formula & symmetry & case & observed & theory & volume [Å³/atom] \\
\hline
ordered Ge$_{0.5}$Si$_{0.5}$OS & C2 & - & - & SevenNet-l3i5 (machine-learned potential) & 19.6 \\
AlRh & C2/m & - & - & GGA-PBE & 14.1 \\
Ta3Nb2VN6 & Pm & -1% biaxial strain in the (100) plane & - & GGA-PBE & 10.5 \\
La$_4$TlNiO$_8$ & Cmmm & - & - & PBE+U & 15.8 \\
ordered Sn$_{0.5}$Ge$_{0.25}$Si$_{0.25}$ & Pmm2 & -0.75% equibiaxial strain in (001) & - & PET-MAD-S 1.6 (machine-learned potential) & 27.8 \\
Sr$_2$TiRuO$_6$ & I4/m & - & - & SevenNet-0 (machine-learned potential) & 12.4 \\
LaBiAl2O6 & P42/mcm & -2% biaxial strain in the (001) plane & - & r²SCAN+D3(BJ) & 10.4 \\
TaNbC & P3m1 & - & - & DFT-LDA & 13.5 \\
alpha-tin telluride & - & - & SnTe (Fm-3m): volume 31.11 Å³/atom (diffraction) & DFT-LDA & 30.3 \\
AlCu & P4/nmm & - & AlCu (C2/m): volume 14.03 Å³/atom (diffraction) & PET-OMat-S (machine-learned potential) & 13.6 \\
KCoNiIn$_9$ & P$\bar{6}$m2 & -2.4% equibiaxial strain in (10$\bar{1}$0) & - & GGA-PBE & 24.0 \\
ε-triiron nitride & - & - & volume 10.58 Å³/atom (diffraction) & MACE-MPA-0 (machine-learned potential) & 10.2 \\
TiMoRu$_3$Co$_3$ & P4mm & - & - & PET-MAD-S 1.6 (machine-learned potential) & 12.7 \\
mercuric oxide (HgO) & P6$_3$mc & - & HgO (Imm2): volume 16.13 Å³/atom (diffraction) & GGA-PBE & 18.3 \\
CuPt-ordered InP$_{0.5}$As$_{0.5}$ & - & under uniaxial strain of +0.5% in the [0001] direction & - & PET-OMAD-S (machine-learned potential) & 26.9 \\
RuPtPdNi & Pmmm & - & - & GGA-PBEsol & 13.4 \\
Sr$_5$Al$_9$ & R$\bar{3}$m & - & volume 25.47 Å³/atom (diffraction) & GGA-PBE & 25.3 \\
nitratine (sodium nitrate) & - & - & volume 12.48 Å³/atom (293 K, diffraction) & GGA-PBEsol & 12.4 \\
wurtzite indium antimonide & P6$_3$mc & under uniaxial strain of +2.4% in the [1$\bar{1}$00] direction & unstrained InSb (F-43m): volume 33.98 Å³/atom (diffraction) & GGA-PBE & 36.9 \\
ScVH2 & Pmmm & - & - & GGA-PBE & 10.4 \\
Zr$_4$Ru$_2$N & Fd$\bar{3}$m & - & - & GGA-PBEsol & 16.5 \\
Bi & P4/nmm & at 3 GPa & Bi (R-3m) at ambient pressure: volume 34.99 Å³/atom (4 K, diffraction) & PET-OMat-S (machine-learned potential) & 32.9 \\
BiPTa$_2$O$_4$Se$_4$ & Cm & - & - & GGA-PBEsol & 20.4 \\
NaAlTe$_2$ & Amm2 & - & - & PBE+D3(BJ) & 27.6 \\
ordered Ge$_{0.125}$Si$_{0.875}$ & Pm & under uniaxial strain of -1.2% in the [001] direction & - & r²SCAN & 20.2 \\
ordered PbZr$_{0.5}$Hf$_{0.5}$O$_3$ & P4/mmm & - & - & GGA-PBEsol & 14.1 \\
TiTaAl2 & P4/mmm & - & - & GGA-PBE & 16.6 \\
MgGeO3 & R32 & - & MgGeO3 (C2/c): volume 10.88 Å³/atom (293 K, diffraction) & MACE-MPA-0 (machine-learned potential) & 10.0 \\
YGa$_2$ & P6/mmm & under uniaxial strain of +3% in the [0001] direction & unstrained YGa2 (P6/mmm): volume 21.05 Å³/atom (diffraction) & MACE-MPA-0 (machine-learned potential) & 21.5 \\
Ge7Sn & P3m1 & +2% biaxial strain in the (0001) plane & - & GFN1-xTB (tight binding) & 25.8 \\
yttrium orthoaluminate (YAlO$_3$) & R$\bar{3}$c & +1% equibiaxial strain in (0001) & unstrained YAlO3 (P63/mmc): volume 12.34 Å³/atom (diffraction) & GGA-PBEsol & 10.2 \\
ordered Mo$_{0.75}$W$_{0.25}$Te$_2$ & Imm2 & -2% equibiaxial strain in (010) & - & rev-vdW-DF2 & 24.6 \\